LaCu2 in #191 | GGA-PBEsol | cell parameter a 4.2682 Å | cell length c 3.7694 Å; vs measured: a = 4.346, c = 3.82 Å (300 K, powder X-ray diffraction)
rutile TiO2 supercell (8 formula units) containing 1 oxygen vacancy and 1 Ca substituting for Ti, space group Cm, lowest-energy configuration sampled, fully relaxed at zero pressure, a ≤ b in the parent rutile frame | DFT-LDA (remark: not checked against measurements) | a-axis lattice constant 4.669 Å | b 4.669 Å | unit-cell dimension c 3.006 Å | V/Z 32.66 Å3 | largest cell-angle deviation Δθ_max from 90° 4.7 deg
wurtzite Al0.75Sc0.25N alloyed with La at 2.08% of the cation sites, cell and ions relaxed to zero stress, single Al35Sc12LaN48 SQS cell | DFT-LDA (remark: not checked against measurements) | a-axis lattice constant 3.216 Å | cell length c 4.976 Å
Zn-substituted polar orthorhombic ZrO2 with Zn on 9.38% of cation sites and 4.69% of the O sites vacant to compensate it, cell and ions relaxed to zero stress, single Zr29Zn3O61 SQS cell | GGA-PBEsol (remark: not checked against measurements) | a-axis lattice constant 5.231 Å | lattice parameter b 5.039 Å | cell length c 5.098 Å
polar orthorhombic (Pca21) HfO2 with Gd on 12.5% of the cation sites and compensating vacancies on 3.12% of the O sites, (001) film at 0% biaxial strain, one quasi-random Hf28Gd4O62 cell | r2SCAN meta-GGA (remark: not checked against measurements) | a-axis lattice constant 5.274 Å | lattice parameter b 5.077 Å | cell length c 5.134 Å
8-formula-unit SrTiO3 perovskite supercell with 1 Sn substituted for Ti, stress-free, space group R3, pseudocubic axes a ≤ b ≤ c | r²SCAN+rVV10 (remark: not checked against measurements) | a-axis lattice constant 3.917 Å | b 3.917 Å | unit-cell dimension c 3.917 Å | V/Z 60.08 Å3 | average M–X–M angle between connected octahedra 169.5 deg | largest cell-angle deviation Δθ_max from 90° 0.1 deg
Chevrel-phase Mo3Se4 | r2SCAN meta-GGA | lattice parameter a (hexagonal setting) 9.722 Å | lattice parameter c (hexagonal setting) 11.342 Å
6.25% Si-substituted polar orthorhombic ZrO2 (Pca21) with layer-by-layer dopant filling of adjacent cation planes normal to b, relaxed lattice, Zr30Si2O64 simulation cell | r²SCAN+rVV10 (remark: not checked against measurements) | a-axis lattice constant 5.281 Å | lattice parameter b 5.038 Å | cell length c 5.076 Å